DFT results

MgZnTe2 (P-4m2)
functional: GW (G₀W₀@PBE)
computed energy gap: 2.62 eV

CdZn5S3Te3 (P3m1)
functional: PET-OMAD-S (machine-learned potential)
bulk modulus K: 55 GPa

CaSrHf2O6 (P4/mmm), at 5 gigapascals
functional: GGA-PBEsol
dilatation ΔV/V: -2.662 %

SnZrS2Te2, 2D slab, under an in-plane biaxial strain of -0.75%
functional: GGA-PBE
mean nearest-neighbor separation: 2.677 Å
distance between the outermost atomic planes: 3.351 Å
shortest bond length from S to its first coordination sphere: 2.493 Å
maximum distance from S to its first-shell neighbors: 2.774 Å

rock-salt VN
functional: PET-OMAD-S (machine-learned potential)
volume per atom: 8.4 Å³/atom
experiment: volume 8.79 Å³/atom (diffraction)

AgNO3 (R3c)
functional: GGA-PBEsol
C44: 11.09 GPa
Voigt-Reuss-Hill Poisson ratio ν_VRH: 0.349
polycrystalline longitudinal sound velocity: 3.078 km s⁻¹
speed of sound (shear waves, polycrystal): 1.482 km s⁻¹
θD from the mean sound velocity: 212.6 K

TaNbBi2O10 (Pm), fixed TaNbV2O10 cell
functional: r²SCAN
effective mass of electrons: 0.59 m_e

SnWO5 (Pm)
functional: GGA-PBEsol
remark: doubtful
effective mass of electrons: 0.44 m_e

InC (P63/mmc)
functional: GGA-PBEsol
computed energy gap: 0.00 eV

Sn2SiGe7C10 (C2), sheared by +1.5% between the [100] and [001] axes
functional: GGA-PBE
effective mass of electrons: 0.34 m_e

BaMg2FeCu8 (P63/mmc)
functional: GGA-PBE
volume per atom: 15.8 Å³/atom

Ge2SbPO (Cm), biaxially strained by -2.25% in the (100) plane
functional: GGA-PBEsol
cell length a: 6.384 Å
lattice parameter b: 10.83 Å
unit-cell parameter c: 12.18 Å
mass per unit volume: 4.955 g/cm^3
mean nearest-neighbor separation: 2.088 Å
shortest bond length from P to its first coordination sphere: 2.346 Å

Ga4SeS3 (P3m1), uniaxial ε_[1-100] = +2.4%, ε⊥ = 0
functional: HSE06@PBE
computed energy gap: 1.88 eV

SrCaTi2O6 (I-42m), biaxially strained by +0.8% in the (001) plane
functional: rigid-ion Morse (force field)
volume per atom: 11.8 Å³/atom

Ta5Nb (Pmm2)
functional: r²SCAN
N(E) within ~0.2 eV of EF: 0.936 states/eV per atom

SnSi2Ge3 (I-4m2), +1.5% biaxial strain in the (001) plane
functional: PET-OMat-S (machine-learned potential)
volume per atom: 24.8 Å³/atom

beta-TaNO (P21/c)
functional: LDA
cell length a: 4.929 Å
lattice parameter b: 5.003 Å
unit-cell parameter c: 5.151 Å
mass per unit volume: 11.20 g/cm^3
mean nearest-neighbor separation: 2.014 Å
cell angle beta (conventional cell): 99.88 deg
experiment: a = 4.967, b = 5.035, c = 5.183 Å (baddeleyite (monoclinic), 300 K, powder XRD, on the paper's own axes)

Pb2TiVO6 (P4/mmm)
functional: SevenNet-l3i5 (machine-learned potential)
bulk modulus K: 163 GPa

Sr2MnFeO6 (P4/mmm), biaxially strained by -0.8% in the (100) plane
functional: PW91
volume per atom: 11.4 Å³/atom

NiAs-type CrTe (P63/mmc)
functional: MS2
remark: not the ground state
N(E) within ~0.2 eV of EF: 1.225 states/eV per atom
maximum atom-resolved spin moment: 3.224 Bohr magnetons
experiment: ordered moment 2.45 μB (NiAs type, for Cr)

MoSSe (P-6m2), ordered P-6m2 structure with 5% unlike-atom pairs
functional: PET-OMAD-S+D3(BJ) (machine-learned potential)
volume per atom: 17.4 Å³/atom

NaLiMn2S4 (Pmm2), +1% biaxial strain in the (001) plane
functional: GGA-PBE
remark: not the ground state
cell length a: 3.514 Å
lattice parameter b: 5.347 Å
unit-cell parameter c: 7.594 Å
mass per unit volume: 3.119 g/cm^3
mean nearest-neighbor separation: 2.467 Å
shortest bond length from Na to its first coordination sphere: 2.689 Å

AlGa2PAs2 (Imm2)
functional: GGA-PBEsol
remark: without LO-TO splitting
highest optical phonon frequency at Γ: 423 1/cm

ScGaN2 (P-4m2), +1.5% uniaxial strain along [100]
functional: LDA
computed direct band gap: 2.918 eV

VNbAs2Cl2 (P2/m)
functional: PET-OMat-S (machine-learned potential)
VRH shear modulus G: 20.51 GPa
Hill-averaged Young's modulus: 52.99 GPa
Voigt-Reuss-Hill Poisson ratio ν_VRH: 0.292
polycrystalline longitudinal sound velocity: 3.819 km s⁻¹
speed of sound (shear waves, polycrystal): 2.070 km s⁻¹
θD from the mean sound velocity: 248.9 K

HfMoS4, 2D slab, under an in-plane biaxial strain of +2.25%
functional: GGA-PBEsol
WF: 6.25 eV

Lu3Mn3Ga2Si (P-6)
functional: PET-OMat-S (machine-learned potential)
lowest ω_opt(Γ) (< 0 if imaginary): 82.87 1/cm

LuOCl (P4/nmm)
functional: GGA-PBE
effective mass of electrons: 0.52 m_e

WMoS2Se2 (P-6m2), +1% equibiaxial strain in (0001), other strain components zero
functional: PBE+D3(BJ)
lowest ω_opt(Γ) (< 0 if imaginary): 28.15 1/cm

AgCu2In (F-43m)
functional: WC
N(E) within ~0.2 eV of EF: 0.266 states/eV per atom
mean Fermi velocity ⟨vF⟩: 12.88 10⁵ m/s

GaBN2 (P-62m), at 2 GPa
functional: r2SCAN+rVV10
dilatation ΔV/V: -4.327 %

InYAl2N4 (P-42m), +1.5% equibiaxial strain in (110), other strain components zero
functional: GGA-PBEsol
effective mass of electrons: 0.20 m_e